Calculated properties

2H-aluminum phosphide, (11-20) surface plane, d_slab = 15.5 Å | PBE0@PBE | computed electronic band gap 3.29 eV [observed: bulk AlP (F-43m): band gap = 2.45 eV (300 K, indirect)]
ordered Cd0.5Zn0.5Se (P3m1) | HSE06@PBE | computed electronic band gap 1.62 eV [observed: Cd0.5Zn0.5Se (alloy, F-43m): band gap = 2.1 eV (experimental value quoted from Adachi's 2009 compilation)]